Calculated properties

Formula	Symmetry	System	Functional	Remark	Result	lab value
Pt2Pd2Se4Te3S	-	sheet	MS2	doubtful: it includes the strain energy of another functional's geometry	enthalpy of mixing from the two-dimensional end members PtPdSe2S2 and PtPdSe2Te2 of the same structure type 6.050 meV atom⁻¹	-
ZrTiN2	P4/mmm	(110) surface, 8.8 Å film	DFT (PBEsol)	-	surface energy σ 1.5 J m-2	-
Si3CGe2	Cm	-	DFT (PBEsol)	-	cell parameter a 12.11 Å; unit-cell parameter b 3.595 Å; c 10.35 Å; lattice angle β of the conventional cell 115.4 degrees	-
Ag5Pb2O6	P-31m, No. 162	point defect In_Ag (3-fold site), sublattice concentration 1/10	DFT (PBEsol)	doubtful: the average over energy may be far from the value at the Fermi level itself, and can even change the other way	DOS near EF (about ±0.4 eV) 0.157 states/eV per atom	-
WMoS2Se2	Cm, No. 8	two-dimensional structure, 1L	HSE06@PBE	-	valence band maximum below the vacuum level 5.6 eV	-
InScO3	C2/m	-	SevenNet-0 (machine-learned potential)	-	volume per atom 13 Å^3/atom	-
GaAl2P3	P3m1, No. 156	point defect Ge_Ga, with 25% germanium	DFT (PBEsol)	-	cell parameter a 3.870 Å; c 9.425 Å; ⟨d⟩ from the doped site to its 4 NNs 2.387 Å; relative change in volume per atom 0.100 %	-
cotunnite-type SnCl2	Pnma	Br substituting for Cl (3-fold site), 1 in 16	PBE0	-	calculated maximum bandgap in the neighbourhood of the Fermi energy 4.602 eV; calculated energy gap between occupied and unoccupied states 4.602 eV	undoped SnCl2 (Pnma): band gap = 3.9 eV
AuSn4	C2/c	As substituting for Sn, 1 in 24	DFT (PBEsol)	-	DOS near EF (about ±0.4 eV) 0.419 states/eV per atom	-
(0001)-oriented β-Sn3N4 surface	P6_3/m, No. 176	t_film = 5.2 Å	DFT-LDA	-	valence band maximum below the vacuum level 5.9 eV	Sn3N4 (Fd-3m): ionisation energy = 5.9 eV (film)
(11-20)-oriented CoNiGe2Si2 surface	R3m, No. 160	t_film = 3.9 Å	DFT (PBEsol)	-	DOS near EF (about ±0.2 eV) 0.549 states/eV per atom	-
Ni3CuAl4	P4/mmm	Li substituting for Ni (site 2 of 3), 1 in 12	DFT (PBEsol)	-	substitution energy E_sub 1.1 eV	-
AlInPAs	Cm	-	GFN1-xTB (tight binding)	-	volume per atom 24 Å^3/atom	-
rhombohedral CdTiO3	-	-	DFT-LDA	-	E_f -2.5 eV/atom	formation enthalpy = -1231 kJ/mol (298 K, Barin's thermochemical tables)
Mo2TaNbO8	Cmm2	-	CHGNet 0.3.0 (machine-learned potential)	doubtful: it relaxed to a cell whose proportions differ from the given one's by over 8%	volume per atom 12 Å^3/atom	-
Fe5Co	Cmmm, No. 65	-	DFT (PBEsol)	doubtful	DOS near EF (about ±0.2 eV) 0.755 states/eV per atom	-